DFT results

We ran vdW-DF2 on Be2Zn3S4Se [I-4m2] and found that its atomic volume is 19.5 Å3/atom. We ran PBEsol on Pd2InAu [P4/mmm] (remark: doubtful) and found that its mean carrier speed at the Fermi energy is 8.208 10⁵ m/s. When Ca4O3S [I-42m] (P = 12 GPa) is calculated with PBEsol (remark: without LO-TO splitting), the top zone-centre optical mode is 486 cm⁻¹. We ran LDA on CoLaP [I4_1md] (biaxially strained by -1.6% in the (001) plane) and found that its atomic volume is 17.7 Å3/atom. We ran OFR2 on InSr2 [I4/mmm] and found that its formation enthalpy is -0.35 eV/atom. We ran rVV10 on PtHf2Se3Te3 [Cm] (-2% [010] uniaxial strain) and found that its atomic volume is 27.3 Å3/atom. We ran HSE06 on CrVZr2 [R-3m] (keeping the Zr2VMo lattice) and found that its calculated bandgap is 0.00 eV. When MoSi2-type PdTi2 (biaxially strained by -1.5% in the (100) plane) is calculated with HSE06, the atomic volume is 15.6 Å3/atom. When unstrained PdTi2 (I4/mmm) is measured, the volume is 16.00 Å³/atom (diffraction). When In2Al2V2Hf [Imm2] is calculated with LDA, the N(E) within ~0.4 eV of E_F is 0.625 states/eV per atom. We ran r2SCAN on YCo2Ag [P4/mmm] (on the lattice of ScCo2Ag) and found that its total magnetic moment per atom is 0.43 μB/atom. When zircon-type scandium vanadate is calculated with r2SCAN, the calculated bandgap is 3.02 eV. As measured, it has an optical gap of 3.49 eV (77 K, lowest band of the luminescence excitation spectrum). We ran r2SCAN on Ba6SrMg2Ca3 [Imm2] and found that its formation enthalpy is 0.04 eV/atom. When La2Cu2SbP [P-6m2] is calculated with r2SCAN, the resistivity ρ at 300 K is 118.3 μΩ-cm. When Y5In [P4/mmm] is calculated with HSE06, the atomic volume is 31.5 Å3/atom. When Nb2Ba2O7 [C2/m] (+1.5% [010] uniaxial strain) is calculated with G0W0+BSE, the binding energy E_b of the lowest-energy direct exciton is 1.655 eV, the excitation energy of the lowest-lying bright excitonic state is 4.330 eV and the n(589 nm) with excitonic effects is 1.898. When B2 MoW is calculated with r2SCAN, the electron-phonon coupling constant λ is 0.341 and the electron mean free path λ (300 K) is 14.08 nm.